DFT results

| Compound | Symmetry | Case | Method | Remark | Result | experiment |
|---|---|---|---|---|---|---|
| ErPdCu4 | F-43m | Pt substituting for Pd, 1 in 4 | GGA-PBEsol | doubtful: the cells may be in different spin or electronic states, so their differences needn't come from the stated change | DOS near EF (about ±0.4 eV) 1.105 states/eV per atom; spin polarisation near the Fermi level -58.67 %; net magnetic moment of the simulation cell (spin only) 10.64 μB; maximum atom-resolved spin moment 2.639 μB | - |
| SSn | I4/m, No. 87 | (100)-oriented surface, film thickness 16.6 Å | HISS | - | E_vac − E_CBM 3.78 eV | SSn (orthorhombic (GeS-type, Pnma)): electron affinity 3.78 eV ((100) face, photoemission plus optical absorption) |
| AuLa2Ni2 | Cmmm, No. 65 | (100)-oriented surface, film thickness 7.8 Å | r2SCAN+rVV10 | - | γ_surf 1.42 J m-2 | - |
| CaLa2Zn | P4/mmm, No. 123 | neutral Ca vacancy defect, 32-site supercell, all Δμ = 0 relative to the elemental phases | r2SCAN+D3(BJ) | - | formation energy E_f 1.39 eV | - |
| SrCaLa2In4 | R-3m | - | r2SCAN+SOC | - | DOS near EF (about ±0.4 eV) 0.615 states/eV per atom | - |
| dehydroxylated pyrophyllite (Al2O11Si4) | P-1, No. 2 | - | rVV10 | - | calculated minimum vertical band gap 3.905 eV | - |
| NiSnSb2 | P3m1 | - | GGA-PBEsol | - | a 4.092 Å; length of lattice vector c 7.563 Å; calculated density 6.372 g cm⁻³; average nearest-neighbor distance 2.542 Å; shortest interatomic contact 2.439 Å | - |
| melilite-type Ba2CuGe2O7 | - | F substituting for O (next to 2 Ge), on 1 of 28 sublattice sites | HISS | - | net magnetic moment of the simulation cell (spin only) 3 μB | - |
| Al2C2HfTi3 | P3m1, No. 156 | Nb substituting for Ti (site 3 of 3), on 1 of 12 sublattice sites | MS1 | - | DOS near EF (about ±0.4 eV) 0.353 states/eV per atom | - |
| BCrZr | P4/nmm, No. 129 | - | HSE | - | DOS near EF (about ±0.4 eV) 0.493 states/eV per atom | - |
| LuAlO3 | Pm-3m | - | HISS | - | calculated energy gap 5.50 eV | - |
| La6O12Sn | R-3, No. 148 | - | r²SCAN | - | DOS near EF (about ±0.4 eV) 1.004 states/eV per atom | - |
| Cl6ReTl2 | Fm-3m, No. 225 | Cd substituting for Tl, on 1 of 8 sublattice sites | HSE | not the ground state | net magnetic moment of the simulation cell (spin only) 11 μB; maximum atom-resolved spin moment 2.575 μB | - |
| InSSb3Te5 | Cm, No. 8 | 2D slab, thickness of 2 layers | HSE06+D3 | doubtful | E_vac − E_VBM 5.29 eV | - |
| Ga2SSe2 | I4_1md, No. 109 | neutral antisite S on the Se sublattice, supercell of 50 atoms | HSE | - | calculated largest energy gap near the Fermi level 2.858 eV; calculated energy gap between occupied and unoccupied states 2.858 eV | - |
| Y4AgAl3 | - | (110) film, about 10 Å thick, with In for the outermost Al | r²SCAN | - | vacuum work function 3.36 eV | - |
| Mg2O4Zr | Fd-3m, No. 227 | neutral antisite Mg on the Zr sublattice, supercell of 28 atoms | MS-PBEl | - | net magnetic moment of the simulation cell (spin only) 2 μB; maximum atom-resolved spin moment 0.371 μB | - |
| HfMg3Pd6Ti2 | Cmmm, No. 65 | - | GGA-PBEsol | - | Ti–neighbour distance averaged over the 8 closest atoms 2.702 Å | - |
| Mo2Ti2V | - | (0001)-oriented film, thickness t ≈ 14 Å (ordered-cell indices), Hf substitution at the outermost Ti sites | DFT-LDA | - | vacuum work function 3.35 eV | - |
| Nb8Ir | I4/mmm | (110) surface, 20.5 Å film | HSE | - | vacuum work function 4.62 eV | - |
| LaCoN3 | P-1 | (100) surface, 16.2 Å film | mTASK | - | E_vac − E_VBM 2.10 eV | - |
| Pt4S4Se6Ti | P3m1, No. 156 | neutral antisite Pt on the Se sublattice (site 3 of 6), supercell of 45 atoms | vdW-DF-cx | - | DOS near EF (about ±0.4 eV) 0.232 states/eV per atom | - |
| C2Hf4N3Zr | C2/m, No. 12 | (110)-oriented surface, film thickness 9.1 Å | TM | - | vacuum work function 3.95 eV | - |
| CaMgS2 | Cmcm, No. 63 | (001)-oriented surface, film thickness 16.4 Å | GGA-PBEsol | - | calculated minimum vertical band gap 3.072 eV | - |
| Al3NbTi2 | Cmmm, No. 65 | neutral Ti vacancy defect, 36-site supercell, all Δμ = 0 relative to the elemental phases | GGA-PBEsol | - | formation energy E_f 2.27 eV | - |
| Al3Au7 | P6_3mc, No. 186 | Hg substituting for Al, on 1 of 12 sublattice sites | r²SCAN | - | a 8.290 Å; length of lattice vector c 5.911 Å; ⟨d⟩ from the doped site to its 8 NNs 2.864 Å; lattice volume change on a per-atom basis 0.786 % | - |
| two-layer pseudowollastonite (CaO3Si) | - | Cr substituting for Si (site 2 of 2), on 1 of 6 sublattice sites | HSE | - | calculated largest energy gap near the Fermi level 3.765 eV; calculated energy gap between occupied and unoccupied states 3.765 eV; net magnetic moment of the simulation cell (spin only) 2 μB | - |
| As2Ga2InSb | I-4m2, No. 119 | - | HSE | doubtful: it includes the strain energy of another functional's geometry | E_f -0.33 eV atom⁻¹ | - |
| Al3W | Pmm2, No. 25 | neutral antisite W on the Al sublattice (site 2 of 3), W-rich case, periodic cell with 32 atoms | PET-MAD-S 1.6 (machine-learned potential) | - | formation energy E_f 0.16 eV | - |
| Co2LaLu3Sn5 | Cm, No. 8 | - | BLYP | doubtful: it includes the strain energy of another functional's geometry | E_f -0.30 eV atom⁻¹ | - |
| AgCo3Cu3 | R3m, No. 160 | (11-20)-oriented surface, film thickness 6.4 Å | GGA-PBEsol | doubtful | spin polarisation near the Fermi level -57.80 % | - |
| Al5Mo | P6_322, No. 182 | In substituting for Al (site 2 of 3), on 1 of 30 sublattice sites | GGA-PBEsol | - | substitutional energy 1.04 eV | - |